Q: What does r2SCAN meta-GGA give for KAg2CuO4 in P4/mmm?
A: The density ρ is 5.11 g/cc, the E_hull (compound itself excluded from the hull) is 58 meV atom⁻¹, the cohesion energy is 3.33 eV per atom and the Fermi-level density of states is 0.19 per eV per atom.

Task: estimate the r2SCAN+rVV10 result for Tl2HgTiSe4 in P2/m, monoclinic.
Answer: volume per atom 25.4 Å³/atom

Task: estimate the r2SCAN+U result for Ba2InUO6 in Fm-3m, cubic.
Answer: incompressibility 138 GPa

Task: estimate the HSE06 hybrid DFT result for uraninite (UO2).
Answer: volume per atom 13.6 Å³/atom
Measurements on it find a volume of 13.63 Å³/atom (diffraction).

Task: estimate the r2SCAN+U+V result for K2NiF5 in P4/mmm, tetragonal (element: Ni).
Answer: average linear-response Hubbard U (r2SCAN) 6.21 eV and mean linear-response V (metal–ligand, r2SCAN) 1.14 eV

Q: What does r2SCAN meta-GGA give for SrCuSi2O6 in I4/m?
A: The E_form is -2.66 eV per atom.

Q: What does r2SCAN+U+rVV10 give for K3Fe2Cl9 in C2?
A: The E_hull (compound itself excluded from the hull) is 1 meV atom⁻¹.

Task: estimate the r2SCAN meta-GGA result for MgBe2O3 in Pca2_1, orthorhombic.
Answer: volume per atom 8.1 Å³/atom